Simulation summary

At the PET-OMat-S (machine-learned potential) level, TaNbMo2P4 [Pmm2] shows a G_VRH of 121.2 GPa, a VRH-averaged elastic modulus E of 301.3 GPa, a VRH Poisson's ratio of 0.243, a polycrystalline longitudinal sound velocity of 6.675 km s⁻¹, a transverse elastic wave velocity in the polycrystal of 3.890 km s⁻¹ and a Debye temperature (elastic) of 517.7 K.

At the PET-MAD-S 1.6 (machine-learned potential) level, orthorhombic InGaS2Te [Imm2, orthorhombic] shows a G_VRH of 15.73 GPa, a VRH-averaged elastic modulus E of 38.77 GPa, a VRH Poisson's ratio of 0.233, a polycrystalline longitudinal sound velocity of 3.223 km s⁻¹, a transverse elastic wave velocity in the polycrystal of 1.903 km s⁻¹ and a Debye temperature (elastic) of 204.8 K.

At the PBE+D3(BJ) level, orthorhombic LiBiSCl2 [Cmcm, orthorhombic] shows a G_VRH of 21.35 GPa, a VRH-averaged elastic modulus E of 54.01 GPa, a VRH Poisson's ratio of 0.265, a polycrystalline longitudinal sound velocity of 3.670 km s⁻¹ and a transverse elastic wave velocity in the polycrystal of 2.075 km s⁻¹.

At the MACE-MPA-0 (machine-learned potential) level, orthorhombic MnCo7 [Pmm2, orthorhombic] shows a G_VRH of 84.94 GPa, a VRH-averaged elastic modulus E of 213.1 GPa, a VRH Poisson's ratio of 0.255, a polycrystalline longitudinal sound velocity of 5.387 km s⁻¹, a transverse elastic wave velocity in the polycrystal of 3.091 km s⁻¹ and a Debye temperature (elastic) of 460.8 K.

According to PET-OMAD-S (machine-learned potential), cubic RbSb2 [Fd-3m, cubic] (constrained to the KSb2 lattice) has a G_VRH of 18.53 GPa, a VRH-averaged elastic modulus E of 48.19 GPa, a c11 of 63.51 GPa, a c12 of 28.71 GPa, a c44 of 19.32 GPa and a VRH Poisson's ratio of 0.301.

At the GFN1-xTB (tight binding) level, BN [P-6m2] shows a G_VRH of 78.83 GPa, a VRH-averaged elastic modulus E of 195.6 GPa, a c11 of 838.0 GPa, a c12 of 238.9 GPa and a c13 of 1.07 GPa. When BN (zincblende, F-43m) is measured, the shear modulus is 399 GPa (single crystal, Brillouin scattering). When BN (α, P63/mmc) is measured, the Young's modulus is 84.83 GPa (ceramic, 298 K, hot-pressed, parallel to pressing direction).

According to PET-OMAD-S+D3(BJ) (machine-learned potential), monoclinic Al5As3Sb2 [C2, monoclinic] has a G_VRH of 33.24 GPa and a VRH-averaged elastic modulus E of 85.08 GPa.

According to optB88-vdW, hexagonal WMoS4 [P-6m2, hexagonal] has a G_VRH of 40.12 GPa, a VRH-averaged elastic modulus E of 99.07 GPa, a c11 of 233.4 GPa, a c12 of 59.37 GPa and a c13 of 12.74 GPa.

At the PET-OMAD-S (machine-learned potential) level, 2H-Si shows a G_VRH of 49.81 GPa, a VRH-averaged elastic modulus E of 125.1 GPa, a c11 of 157.7 GPa, a c12 of 57.96 GPa, a c13 of 37.96 GPa and a c33 of 186.2 GPa. Measurements on Si (Fd-3m) find a shear modulus of 65 GPa (single crystal, approximate) and a Young's modulus of 160 GPa (roughly).

At the EAM (force field) level, tetragonal CoPt2Ni9 [P4/mmm, tetragonal] shows a G_VRH of 73.04 GPa, a VRH-averaged elastic modulus E of 195.3 GPa, a c11 of 255.9 GPa, a c12 of 173.2 GPa, a c13 of 172.6 GPa and a c33 of 248.0 GPa.

At the SevenNet-0 (machine-learned potential) level, KCl shows a G_VRH of 6.65 GPa, a VRH-averaged elastic modulus E of 17.09 GPa, a c11 of 32.38 GPa, a c12 of 3.68 GPa, a c44 of 3.74 GPa and a VRH Poisson's ratio of 0.285. Measurements on KCl (Fm-3m) find a shear modulus of 9.3 GPa, a Young's modulus of 24 GPa (single crystal, 298 K, forged), a C11 of 40.32 GPa (single crystal, 300 K), a C12 of 7 GPa (single crystal, ultrasonic), a C44 of 6.27 GPa (sylvite, single crystal, 298 K) and a Poisson's ratio of 0.273 (rock salt, single crystal, 298 K, Hill average of single-crystal elastic constants, ultrasonic pulse).

According to r²SCAN, CsKPtCl3Br3 [R3m] (on the lattice of CsRbPtCl3Br3) has a G_VRH of 6.55 GPa, a VRH-averaged elastic modulus E of 16.27 GPa, a c11 of 19.51 GPa, a c12 of 6.30 GPa and a c13 of 5.10 GPa.

At the PET-MAD-S 1.6 (machine-learned potential) level, monoclinic TaNb5Sb6 [Cm, monoclinic] shows a G_VRH of 50.36 GPa, a VRH-averaged elastic modulus E of 131.8 GPa, a VRH Poisson's ratio of 0.308, a polycrystalline longitudinal sound velocity of 4.516 km s⁻¹, a transverse elastic wave velocity in the polycrystal of 2.378 km s⁻¹ and a Debye temperature (elastic) of 285.2 K.

At the Stillinger-Weber (force field) level, rhombohedral HgZnSSe [R3m, rhombohedral] shows a G_VRH of 25.46 GPa, a VRH-averaged elastic modulus E of 67.94 GPa, a c11 of 100.4 GPa, a c12 of 51.11 GPa, a c13 of 49.22 GPa and a c33 of 116.7 GPa.

At the MACE-MPA-0 (machine-learned potential) level, cubic Pr3InO [Pm-3m, cubic] shows a G_VRH of 44.32 GPa, a VRH-averaged elastic modulus E of 112.3 GPa, a c11 of 139.2 GPa, a c12 of 50.65 GPa, a c44 of 44.34 GPa and a VRH Poisson's ratio of 0.267.

At the PBE level, tetragonal ScAlN2 [P4/mmm, tetragonal] (at p = 6 GPa) shows a G_VRH of 180.1 GPa, a VRH-averaged elastic modulus E of 431.3 GPa, a c11 of 499.2 GPa, a c12 of 76.42 GPa and a c13 of 141.3 GPa.